DFT results

monoclinic sodium gold bromide (NaAuBr3) (No. 12), +1.12% shear strain between [001] and [010]; PBE; strain energy per atom 0.046 meV atom⁻¹; shear stress σs 0.049 GPa
rhombohedral Ba2LaSbO6 (No. 148), -2% biaxial strain in the (0001) plane; r2SCAN (remark: without LO-TO splitting); highest-frequency Γ mode without LO–TO splitting 745 cm-1
trigonal mercury cadmium telluride (Hg2CdTe3) (No. 156); PBEsol; incompressibility 42 GPa
Cd4Te3Se, freestanding sheet; LDA; DOS near EF (about ±0.2 eV) 0.246 states/eV per atom
TaNb2P3 (Fdd2), +4.5% shear strain between [010] and [001]; LAK; computed bandgap energy 0.00 eV
tetragonal zinc lead oxide (ZnPb3O4) (No. 99), -0.5% uniaxial strain along [100]; PET-OMAD-S+D3(BJ) (machine-learned potential); strain energy per atom -0.041 meV atom⁻¹; applied uniaxial stress (σ > 0 for tension) 0.046 GPa
monoclinic zirconium titanium niobium nitride (ZrTi2NbN4) (No. 10); PBEsol; computed bandgap energy 0.00 eV
hexagonal sodium gold telluride (NaAuTe) (No. 194); PBEsol; density 7.383 g/cm^3; mean nearest-neighbour distance 2.916 Å; a-axis lattice constant 4.629 Å; unit-cell parameter c 8.425 Å; mean Na-site bond distance (CN = 6) 3.403 Å; vs experiment: a = 4.567, c = 8.483 Å (diffraction)
trigonal MoWS2Se2 (No. 156); vdW-DF-C09; computed bandgap energy 0.72 eV; vs experiment: MoWS2Se2 (alloy, P63/mmc): optical gap = 1.74 eV (nanostructure, UV-Vis absorbance)
monoclinic SnSi7C8 (No. 6); GLLB-SC; effective mass of electrons 0.36 m_e
trigonal Mn2OTe (No. 156); PBE; computed bandgap energy 0.00 eV
trigonal indium gallium arsenide (InGa3As4) (No. 156); PBE; density 5.144 g/cm^3; mean nearest-neighbour distance 2.513 Å; a-axis lattice constant 4.127 Å; unit-cell parameter c 13.65 Å; mean As-site bond distance (CN = 4) 2.539 Å
ZrSiC2 (P-4m2); SevenNet-0 (machine-learned potential) (remark: doubtful: it relaxed to a cell whose proportions differ from the given one's by over 8%); mean atomic volume 13.1 Å^3/atom
tetragonal SnSiGe2 (No. 115); PBE; Hill shear modulus 39.01 GPa; E_Hill 94.91 GPa; stiffness matrix element C11 111.5 GPa; stiffness matrix element C12 20.95 GPa; stiffness matrix element C13 35.37 GPa; stiffness matrix element C33 95.76 GPa
orthorhombic TaNbAsP (No. 44), at 10 GPa; PBE; mean atomic volume 16.0 Å^3/atom
rhombohedral sodium lithium niobium oxide (NaLiNb2O6) (No. 146); PBEsol; effective mass of electrons 1.29 m_e
orthorhombic In2B2SbAs2P (No. 25); PET-OMat-S (machine-learned potential) (remark: without LO-TO splitting); highest-frequency Γ mode without LO–TO splitting 538 cm-1
tetragonal yttrium bismuth vanadium oxide (YBiV2O8) (No. 82); MACE-MPA-0 (machine-learned potential); Hill shear modulus 50.59 GPa; E_Hill 134.9 GPa; stiffness matrix element C11 213.1 GPa; stiffness matrix element C12 111.7 GPa; stiffness matrix element C13 94.99 GPa; stiffness matrix element C33 187.4 GPa
orthorhombic lead(II) oxide (PbO) (No. 31), on the lattice of SnO; rev-vdW-DF2; lowest optical-branch frequency at the BZ center (negative for an imaginary mode) 61.63 cm-1
rhombohedral tungsten titanium carbide (WTi4C5) (No. 166); GFN1-xTB (tight binding); mean atomic volume 9.5 Å^3/atom
tetragonal cadmium mercury sulfide (CdHgS2) (No. 115), +2% uniaxial strain along [110], other dimensions held; PBE0@PBE; computed smallest direct gap 1.803 eV
monoclinic CrTiCN (No. 8), at 4.5 GPa; CHGNet 0.3.0 (machine-learned potential); mean atomic volume 9.0 Å^3/atom
chalcopyrite AgGaSe2 (I-42d); PBE (remark: without LO-TO splitting); highest-frequency Γ mode without LO–TO splitting 230 cm-1; vs experiment: highest zone-centre phonon = 254.8 cm⁻¹ (Raman scattering)
hexagonal barium molybdenum sulfide (BaMoS3) (No. 194), -1.6% biaxial strain in the (11-20) plane; PBEsol; DOS near EF (about ±0.2 eV) 0.452 states/eV per atom; spin polarisation of the electronic states near the Fermi level 69.28 %; largest local magnetic moment (spin contribution) 1.001 μ_B; strain energy per atom 4.649 meV atom⁻¹; average in-plane stress (tensile positive) -2.008 GPa